| crystal | symmetry | system | theory | remark | result | measured |
|---|---|---|---|---|---|---|
| spinel FeCr2S4 | Fd-3m | -0.5% biaxial strain in the (001) plane | PBE | not the ground state | highest spin moment of any atom 3.132 μ_B; strain energy 0.427 meV atom⁻¹; average of the two in-plane principal stresses (tension taken as positive) -0.608 GPa | FeCr2S4 (Fd-3m): ordered moment 3.69 μB (for Fe, at 4 K, by neutron diffraction, on a powder) |
| HfMoSe2Te2 | - | ultrathin sheet | WC | doubtful: differences from other cells or methods may come from unequal k-meshes, smearings or other settings | highest spin moment of any atom 0.008 μ_B | - |
| Gd2Ru5In9 | I4/mmm, No. 139 | - | PBE+U | - | highest spin moment of any atom 6.950 μ_B | - |
| Rb2NiSi2O6 | C2221, No. 20 | - | PBE+U | - | highest spin moment of any atom 1.790 μ_B | - |
| BiFeO2S | P4mm | - | r²SCAN+rVV10 | - | highest spin moment of any atom 3.685 μ_B | - |
| FeNiO2 | C2/m | -0.5% uniaxial strain along [010] | RPBE | - | highest spin moment of any atom 3.448 μ_B; strain energy -0.019 meV atom⁻¹; uniaxial stress (+ tensile, − compressive) -0.520 GPa | - |
| GdY2Ni3Ga | Cmcm, No. 63 | - | PBE+U | - | highest spin moment of any atom 6.950 μ_B | - |
| spinel MgCr2O4 | - | cell parameters taken from MgTi2O4 | HSE06 | - | highest spin moment of any atom 2.502 μ_B | unstrained MgCr2O4 (Fd-3m): ordered moment 2.63 μB (for Cr, 4.2 K) |
| HfVSe4 | Cmmm | +3% uniaxial strain along [100], other dimensions held | HSE06 | - | highest spin moment of any atom 1.841 μ_B | - |
| AgCrS2 | R3m, No. 160 | uniaxially strained by +1% along [0001] | r²SCAN+rVV10 | - | highest spin moment of any atom 3.037 μ_B | AgCrS2 (R3m): ordered moment 2.66 μB (for Cr, at 1.5 K, by neutron diffraction, on a powder) |
| NiVBiO6 | Cc, No. 9 | - | RPBE | - | highest spin moment of any atom 0.982 μ_B | - |
| SrNiInF7 | C2/c, No. 15 | - | PBE+U | - | highest spin moment of any atom 1.840 μ_B | - |